Within DFT (PBE), the (110) surface of β-nickel monoaluminide (thickness t = 10.1 Å) is found to have a mean density of states in a window of roughly ±0.2 eV centred on EF of 0.501 states/eV per atom.
Within PBE+D3(BJ), the (100) surface of epsilon-Ag3Sn (Pmmn) (7.3 Å film) is found to have a mean density of states in a window of roughly ±0.2 eV centred on EF of 0.315 states/eV per atom.
A freestanding sheet of WCrO6 (P4/n) (2-layer) was studied in rev-vdW-DF2 (remark: doubtful), where its electron affinity χ equals 8.57 eV.
Within PBE+D3(BJ), S-site Br (BrS) in LiGaS2 (lithium gallium sulfide) (I-42d) (sublattice concentration 1/16) (remark: doubtful: it includes the strain energy of another functional's geometry) is found to have a substitution energy of 1.56 eV.
Within DFT (PBE), the (11-20) surface of Mg3O2Se (P-3m1) (thickness t = 6.6 Å) is found to have a VBM depth below vacuum of 4.44 eV.
Within Stillinger-Weber (force field), ZnCd3Se4 (P-43m) is found to have a highest Gamma-point phonon wavenumber of the calculated cell of 297.4 cm^-1 and an energy relative to the composition-weighted average of CdSe and ZnSe in their F-43m forms of 11.02 meV atom⁻¹.
Si-site Al (AlSi) in NbSiC2 (R3m) (sublattice concentration 1/7) was studied in PET-MAD-S 1.6 (machine-learned potential), where its substitution energy equals -0.19 eV.
costibite cobalt sulfoantimonide (Pmn21) was studied in DFT-LDA, where its mean density of states in a window of roughly ±0.2 eV centred on EF equals 0.200 states/eV per atom.
A neutral Sn-on-Se antisite (SnSe) (next to 3 Sn) in TiSnS2Se2 (P3m1) (simulation box of 24 atoms) was studied in r2SCAN meta-GGA, where its calculated E_gap (HOMO-LUMO) equals 0.000 eV.
Al3Ga3As2P4 (Cm) was studied in PET-MAD-S 1.6 (machine-learned potential), where its formation enthalpy equals -0.59 eV per atom.
P substituting for Se (site 1 of 5) in SnSSe (P3m1) (6.67% P) was studied in rev-vdW-DF2 (remark: doubtful: the moment doesn't fit the electron count, so bands are partly filled on this k-mesh), where its net magnetic moment of the simulation cell (spin only) equals 0.756 Bohr magnetons and its maximum site-projected spin moment equals 0.101 Bohr magnetons.
Within DFT (PBE), Pd12In3Pb (Im-3m) is found to have a V/N of 16.9 Å^3/atom.
Cd3InGaSnO8 (Cm) was studied in DFT (PBEsol) (remark: doubtful: it includes the strain energy of another functional's geometry), where its energy relative to the composition-weighted average of Cd3Ga2SnO8 and Cd3In2SnO8 in their Cm forms equals -8.876 meV atom⁻¹.
Within DFT (PBEsol), the (010) surface of HfZrNbN3 (Imm2) (8.9 Å film) is found to have a mean density of states in a window of roughly ±0.2 eV centred on EF of 0.407 states/eV per atom.
Within DFT (PBEsol), TaNbN (Cm) (remark: doubtful: the average over energy may be far from the value at the Fermi level itself, and can even change the other way) is found to have a mean density of states in a window of roughly ±0.4 eV centred on EF of 0.386 states/eV per atom.
The (100) surface of Cd3STe2 (I-4m2) (thickness t = 4.5 Å) was studied in DFT (PBE), where its mean nearest-neighbour (NN) spacing equals 2.644 angstrom, its film thickness t from the outermost nuclear positions equals 3.711 angstrom and its closest atom–atom distance equals 2.472 angstrom.
Within HSE06@PBE, willemite-II trisilicon tetranitride (I-43d) is found to have a calculated largest gap near EF of 5.558 eV and a calculated E_gap (HOMO-LUMO) of 5.558 eV. Experiment gives Si3N4 (amorphous) a band gap of 5.0 eV (approximate value).
The (110) surface of CdTe (cadmium(II) telluride) (thickness t = 9.1 Å) was studied in DFT (PBEsol), where its mean nearest-neighbour (NN) spacing equals 2.772 angstrom, its film thickness t from the outermost nuclear positions equals 7.394 angstrom and its closest atom–atom distance equals 2.765 angstrom.
Ta8BC3 (P422) was studied in DFT (PBEsol), where its V/N equals 12.9 Å^3/atom.
Within DFT (PBEsol), the (100) surface of In4AlP2As3 (I-4m2) (thickness t = 6.3 Å) is found to have a mean nearest-neighbour (NN) spacing of 2.532 angstrom, a film thickness t from the outermost nuclear positions of 4.822 angstrom and a closest atom–atom distance of 2.451 angstrom.
A sheet of CuInP2Se6 (P-31c) (2 layers) was studied in PBEsol+D3(BJ), where its VBM depth below vacuum equals 5.68 eV.
A freestanding sheet of 2H-tungsten disulphide (P63/mmc) (2-layer) was studied in HSE06@PBE, where its electron affinity χ equals 3.58 eV. In experiments on WS2 (R3m), the electron affinity is 3.62 eV (film, 1 layer, inverse photoemission with UPS).
Within PBE+D3(BJ), a neutral Ti vacancy defect (VTi) in TiPtSe2Te2 (Pm) (simulation box of 24 atoms) is found to have a mean density of states in a window of roughly ±0.4 eV centred on EF of 0.389 states/eV per atom.
Within DFT-LDA, the (110) surface of hafnon (hafnium orthosilicate) (thickness t = 4.6 Å) (remark: doubtful: it includes the strain energy of another functional's geometry) is found to have a specific surface energy of 1.79 J/m2.
Within DFT-LDA, the (11-20) surface of FeCoNi (P3m1) (thickness t = 4.9 Å) is found to have a mean density of states in a window of roughly ±0.2 eV centred on EF of 1.315 states/eV per atom, a degree of spin polarisation around EF of -67.40 % and a maximum site-projected spin moment of 2.962 Bohr magnetons.
Within PBE+D3(BJ), a freestanding sheet of PbTiCl6 (R3) (2-layer) is found to have a hole effective mass (harmonic mean over directions) of 1.802 mₑ.
Te-site Bi (BiTe) (site 2 of 3) in Mg4STe3 (P3m1) (sublattice concentration 1/12) was studied in DFT (PBE), where its unit-cell edge length a equals 4.450 angstrom, its lattice constant c equals 14.71 angstrom, its average of the 4 shortest interatomic distances from the doping site equals 2.866 angstrom and its volume change per atom equals 0.502 %.
Within MS2, ZrTiC2 (R-3m) is found to have a mean density of states in a window of roughly ±0.4 eV centred on EF of 0.151 states/eV per atom.
Within WC, the (001) surface of AlTaO4 (aluminium tantalate) (C2/m) (thickness t = 6.2 Å) (remark: doubtful: it includes the strain energy of another functional's geometry) is found to have a specific surface energy of 0.91 J/m2.
Zr3C2N (P-31m) was studied in DFT (PBEsol), where its mean density of states in a window of roughly ±0.4 eV centred on EF equals 0.324 states/eV per atom.
Within DFT (PBE), the (010) surface of WVO4 (Cmmm) (thickness t = 6.9 Å) is found to have a mean density of states in a window of roughly ±0.2 eV centred on EF of 0.519 states/eV per atom, a degree of spin polarisation around EF of 33.41 % and a maximum site-projected spin moment of 1.720 Bohr magnetons.
Within DFT (PBEsol), the (100) surface of TiPtSi2 (Pmn21) (thickness t = 7.1 Å) (remark: doubtful: it includes the strain energy of another functional's geometry) is found to have a specific surface energy of 1.55 J/m2.